Calculated properties

According to r²SCAN, AgInTe2 [P-4m2, #115] has a bulk modulus of 42 GPa. In the lab, AgInTe2 (chalcopyrite, I-42d) shows a bulk modulus of 29.6 GPa.

At the GGA-PBEsol level, α-VIr [Cmmm, #65] (-2.4% [010] uniaxial strain) shows an atomic volume of 13.3 Å³/atom. Experiment gives unstrained VIr (Cmmm) a volume of 13.67 Å³/atom (diffraction).

According to rev-vdW-DF2, 1T-PtTe2 (remark: without LO-TO splitting) has a maximum zone-center phonon frequency (no LO-TO splitting) of 165 cm-1.

At the GGA-PBEsol level, NaCa2InCl6 [R3, #146] shows a θD from the mean sound velocity of 206.9 K.

At the r²SCAN level, Cd3Ag3Al2 [P-62m, #189] shows a density of states N(E) averaged over approximately EF ± 0.2 eV of 0.273 states/eV per atom.

According to DFT-LDA, Sn3PbSi [R3m] has a density of states N(E) averaged over approximately EF ± 0.2 eV of 0.149 states/eV per atom.

According to r²SCAN+D3(BJ), MgAl2Se4 [I-4, #82] has a lowest Γ-point phonon frequency excluding acoustic modes (imaginary reported as negative) of 85.67 cm-1, a mean electronic dielectric constant ε∞ of 4.998, a polarization-averaged long-wavelength refractive index of 2.236 and a refractive index difference ne − no of 0.034.

At the GGA-PBEsol level, Mg2Sc6BO [Fm-3m, #225] shows a bulk modulus of 80 GPa.